[DFT (LDA)] Ta3Si5C8 (space group P3m1): electronic density of states near the Fermi level (within about 0.4 eV) = 0.321 states/eV per atom
[TM] beryllium manganese oxide (BeMnO2) (space group I-42d), using the BeCdO2 cell parameters: max. atomic spin moment ms = 4.438 Bohr magnetons
[DFT-r2SCAN] intermetallic Sc4RuCo (space group P4/mmm), (001)-plane biaxial strain: +1.5%: magnetic moment per atom = 0.17 Bohr magnetons per atom
[rMS-RPBEl] ordered Hf0.5Zr0.5NbGa (space group P4/nmm) (remark: doubtful: it includes the strain energy of another functional's geometry): ΔHf = -0.46 eV atom⁻¹
[SOGGA] GeSn3S6Te2 (space group P3m1), +3.38% shear strain between [11-20] and [1-100] (remark: doubtful: the average over energy may be far from the value at the Fermi level itself, and can even change the other way): electronic density of states near the Fermi level (within about 0.4 eV) = 0.275 states/eV per atom
[DFT-r2SCAN] SrTa2O6 (space group P4/mmm), +2% biaxial strain in the (001) plane: atomic volume = 14.2 Å3/atom; vs experiment: unstrained SrTa2O6 (Pnma): volume = 13.12 Å³/atom (diffraction)
[DFT-HSE06] Cs2SnCl2At2 (space group I4/mmm), pressure: 2 GPa: atomic volume = 40.2 Å3/atom
[MACE-MPA-0 (machine-learned potential)] yttrium gallium oxide (Y6Ga2O) (space group Fm-3m): Voigt–Reuss–Hill shear modulus = 31.43 GPa, Young's modulus E in the Hill approximation = 80.91 GPa, C11 = 99.34 GPa, C12 = 45.36 GPa, C44 = 34.80 GPa, Poisson's ratio (Voigt–Reuss–Hill average) = 0.287
[PBEsol+DMFT] potassium magnesium cobalt hydride (K2MgCoH6) (space group P-3m1), pressure: 5 GPa: highest long-lived on-site d-electron moment in the paramagnetic (PM) phase = 0.302 Bohr magnetons, largest instantaneous d-electron local moment = 1.232 Bohr magnetons, m*/m_band = 1.361
[DFT-r2SCAN] ordered Cs0.25Rb0.25K0.5Cl (space group P2/m): median optical excitation energy = 11.18 eV
[DFT-HSE06] high-pressure UO3: unit cell dimension a = 5.262 Å, unit cell dimension b = 5.507 Å, unit cell dimension c = 7.590 Å, crystallographic density Dx = 8.637 g cm⁻³, average nearest-neighbour interatomic distance = 1.892 Å, minimum U–neighbor distance d_min = 1.786 Å; vs experiment: a = 5.224 Å (X-ray diffraction, on the paper's own axes), density = 8.85 g/cm³ (η, X-ray)
[MACE-MPA-0 (machine-learned potential)] Mn3CoMoGe3 (space group P6322): Voigt–Reuss–Hill shear modulus = 54.47 GPa, Young's modulus E in the Hill approximation = 142.1 GPa, C11 = 210.7 GPa, C12 = 99.32 GPa, C13 = 66.16 GPa, C33 = 207.3 GPa
[PET-OMat-S (machine-learned potential)] ZrSi2-type HfGe2: ΔHf = -0.48 eV atom⁻¹
[r2SCAN+D3(BJ)] ruthenium oxide (RuO4) (space group C2/c), pressure: 1 GPa (remark: doubtful): reciprocal of the direction-averaged inverse hole effective mass = 2.180 m0
[DFT-r2SCAN] intermetallic Ru2Rh3Ag3 (space group Pmm2) (remark: doubtful: it includes the strain energy of another functional's geometry): ΔHf = 0.40 eV atom⁻¹
[DFT-PBEsol] Hf4AgIn3 (space group I4/mmm): atomic volume = 20.2 Å3/atom